Task: estimate the DFT-HSE06 result for NaCuMnTe$_2$ (sodium copper manganese telluride) (P3m1, No. 156).
Answer: total magnetic moment per atom 1.00 μB/atom

Q: What does DFT-r2SCAN give for Co$_2$Ni$_2$SnSi (cobalt nickel tin silicide) (Pmc2$_1$, No. 26) (1:1 superlattice)?
A: The total magnetic moment per atom is 0.43 μB/atom.

Q: What does DFT-HSE06 give for Sr$_2$Fe$_2$Bi$_2$N (strontium iron bismuth nitride) (C2/m, No. 12) (remark: not the ground state; doubtful: the cells may be in different spin or electronic states, so their differences needn't come from the stated change)?
A: The total magnetic moment per atom is 1.04 μB/atom.

Task: estimate the DFT-r2SCAN result for K2FeRuO6 (Fm-3m) (1 + 1 superlattice) (remark: doubtful).
Answer: total magnetic moment per atom 0.40 μB/atom

Task: estimate the DFT (LDA) result for the Co-Cu-Pd compound Co$_2$Cu$_3$Pd$_3$ (Pmmm, No. 47) (1:1 superlattice).
Answer: total magnetic moment per atom 0.56 μB/atom

Task: estimate the PBEsol+SOC result for A-Ce$_2$O$_3$.
Answer: total magnetic moment per atom 0.39 μB/atom

Q: What does BEEF-vdW give for the Mn-Pd-Al compound MnPdAl$_2$ (P4/mmm, No. 123)?
A: The total magnetic moment per atom is 0.51 μB/atom.

Task: estimate the DFT (LDA) result for MnCdSe$_2$ (manganese cadmium selenide) (P$\bar{3}$m1, No. 164) (1:1 superlattice).
Answer: total magnetic moment per atom 1.20 μB/atom

Q: What does DFT-r2SCAN give for the Ti-Fe-Ga compound TiFe$_2$Ga (P4/mmm, No. 123) (remark: doubtful: it relaxed to a cell whose proportions differ from the given one's by over 8%)?
A: The total magnetic moment per atom is 0.73 μB/atom.

Q: What does MS-PBEl give for quaternary Heusler MnFeCoGa (1:1 superlattice) (remark: doubtful)?
A: The total magnetic moment per atom is 0.75 μB/atom.
When MnFeCoGa (F-43m) is measured, the saturation moment per atom is 0.8025 μB (5 K, SQUID magnetometry).

Q: What does PBEsol+SOC give for a two-dimensional (2D) nanosheet of Mn$_2$Ga$_2$Se$_5$ (manganese gallium selenide) (remark: not the ground state)?
A: The total magnetic moment per atom is 1.05 μB/atom.

Task: estimate the DFT-r2SCAN result for Ba2Co3Rh3Pb4 (P6/mmm) (2 + 2 superlattice).
Answer: total magnetic moment per atom 0.29 μB/atom

Task: estimate the PBE0-1/3 result for LaCmBr$_6$ (P$\bar{6}$, No. 174).
Answer: total magnetic moment per atom 0.88 μB/atom

Task: estimate the DFT (LDA) result for MnCrS4 (P-6m2) (1 + 1 superlattice).
Answer: total magnetic moment per atom 0.17 μB/atom

Q: What does DFT-r2SCAN give for the Nb-Fe-Pt compound NbFe$_2$Pt (P4/mmm, No. 123)?
A: The total magnetic moment per atom is 0.73 μB/atom.

Q: What does r2SCAN-L give for Fe$_2$Co$_4$ZnSi (iron cobalt zinc silicide) (P4/mmm, No. 123) (1:1 superlattice)?
A: The total magnetic moment per atom is 1.25 μB/atom.

Q: What does DFT-HSE06 give for the Co-Ni-Pt-Cu compound Co$_2$NiPtCu$_6$ (Pm, No. 6)?
A: The total magnetic moment per atom is 0.46 μB/atom.

Q: What does DFT-PBEsol give for MnB (I41/amd)?
A: The total magnetic moment per atom is 0.73 μB/atom.
When MnB (Pnma) is measured, the saturation moment per atom is 0.93 μB (VSM).

Task: estimate the DFT-PBEsol result for CrFeCoRu (I-4m2) (3 + 3 superlattice) (remark: doubtful).
Answer: total magnetic moment per atom 0.01 μB/atom

Q: What does MS-PBEl give for L12 MnNi$_3$ (Pm$\bar{3}$m, No. 221)?
A: The total magnetic moment per atom is 1.36 μB/atom.
In experiments on it, the saturation moment per atom is 1.1 μB (Cu3Au type, 0 K, ordered state).

Task: estimate the rSCAN result for the La-Zr-Mn compound LaZrMn$_4$ (F$\bar{4}$3m, No. 216) (1:1 superlattice).
Answer: total magnetic moment per atom 2.06 μB/atom

Task: estimate the PBEsol+SOC result for FeCo2Al (Fm-3m).
Answer: total magnetic moment per atom 1.23 μB/atom
In the lab, it shows a saturation moment per atom of 1.24 μB (Heusler).

Task: estimate the DFT (LDA) result for Fe2Ga (P-3m1).
Answer: total magnetic moment per atom 1.37 μB/atom

Task: estimate the DFT-r2SCAN result for Fe$_2$Pt$_2$NiAuCu$_2$ (P$\bar{4}$m2, No. 115) (1:1 superlattice).
Answer: total magnetic moment per atom 0.99 μB/atom